First-principles data

With GAM, we obtain for AlGaIn2P4 in P3m1 (at 6 GPa) a computed smallest direct gap of 1.438 eV.

With r2SCAN0, we obtain for Ca3BN3 in P4/mmm a computed smallest direct gap of 2.262 eV.

With HSE06+D3(BJ), we obtain for CdS in P3221 (remark: doubtful) a computed smallest direct gap of 2.014 eV. As measured, CdS (greenockite, P63mc) has a band gap of 2.4 eV.

With HSE06, we obtain for Cs2H4Mg in I4/mmm (+1.6% uniaxial strain along [100], other dimensions held) a computed smallest direct gap of 4.155 eV, an energy relative to the unstrained cell of 0.547 meV/atom and a uniaxial stress, positive in tension of 0.543 GPa.

With HSE06, we obtain for K2Cd2OSe2 in C2/m (-3% biaxial strain in the (010) plane) a computed smallest direct gap of 2.403 eV, an energy relative to the unstrained cell of 8.236 meV/atom and a mean in-plane stress, positive in tension of -1.759 GPa.

Calculations on BrHIn in Immm with HISS yield a computed smallest direct gap of 2.301 eV.

Calculations on BaO3Zr in I4/mcm (+3% biaxial strain in the (001) plane) with HSE06 yield a computed smallest direct gap of 4.520 eV. In the lab, unstrained BaO3Zr (cubic perovskite, Pm-3m) shows a smallest direct gap of 4.86 eV (UV-visible transmittance).

Calculations on BiOPSr4 in I4mm with DD-r2SCANH yield a computed smallest direct gap of 2.137 eV.